DFT results

compound	space group	theory	remark	formation energy [eV/atom]	measured
Cu3AsS4	P-43m	GGA-PBEsol	-	-0.24	Cu3AsS4 (Pmn21): formation enthalpy -172.2 kJ/mol (powder, 298 K, EMF)
BaAg₂Zn	#166	GGA-PBEsol	-	-0.20	-
Ta₃W₂Ni	#123	HSE	-	-0.06	-
ZnTlAsSe	#160	r²SCAN	-	-0.32	-
Ta2NbN3	P-62c	WC	doubtful: it includes the strain energy of another functional's geometry	-1.56	-
RbScGeBr₆	#149	DFT-LDA	-	-1.64	-
MgZnTe₂	#160	MACE-MPA-0 (machine-learned potential)	-	-0.69	-
Cd₃SeTe₂	#186	PET-MAD-S 1.6 (machine-learned potential)	-	-0.62	-
NaGaSe₂	#122	r²SCAN	-	-1.02	-
NbWTiC₃	#8	r2SCAN+SOC	-	-0.23	-
Ti₂Nb₂Ru	#139	r²SCAN	-	-0.30	-
MgHgS₂	#156	r2SCAN+rVV10	doubtful: it includes the strain energy of another functional's geometry	-0.95	-
Hf₂TaNbC₄	#139	PET-OMat-S (machine-learned potential)	-	-0.82	-
Mg2Zn3CdSe2Te4	C2	vdW-DF2	-	-0.76	-
Hf₂TiTe₆	#164	HSE06+D3(BJ)	-	-0.93	-
TiPd₆In	#123	optB88-vdW	doubtful: it includes the strain energy of another functional's geometry	-0.56	-
KGaSiSeS₃	#1	GGA-PBEsol	-	-0.82	-
Hf3TiN4	P4/mmm	optB88-vdW	-	-1.95	-
KYSe₂	#160	WC	doubtful: it includes the strain energy of another functional's geometry	-1.76	-
NbVMoO₈	#8	mBEEF	-	-2.48	-
Te₄Sb₃AsSe₂	#8	rVV10	-	-0.14	-
SrFeIrSe₆	#149	HSE	doubtful	-0.58	-
MnCoNi4	Pmm2	PET-OMat-S (machine-learned potential)	-	-0.02	-
Cu2Sb	Fm-3m	BEEF-vdW	-	0.15	Cu2Sb (P4/nmm): formation enthalpy -0.04 eV/atom (thermochemical compilation)
LuHI	#166	r²SCAN	doubtful: it includes the strain energy of another functional's geometry	-1.15	-
Cs2LiIrBr6	P-3m1	r²SCAN	-	-1.49	-
TiCu₂	#63	HSE	-	-0.06	-
RbCu2VS4	Ama2	DFT-LDA	doubtful: it includes the strain energy of another functional's geometry	-0.90	-
TiSn₃S₈	#10	r2SCAN+rVV10	-	-0.81	-
SrRuNiSi₂	#119	PET-OMat-S (machine-learned potential)	-	-0.61	-
WRu₂Ni	#123	r²SCAN	-	-0.03	-
Mg₆CdZnTe₈	#123	HSE	-	-0.80	-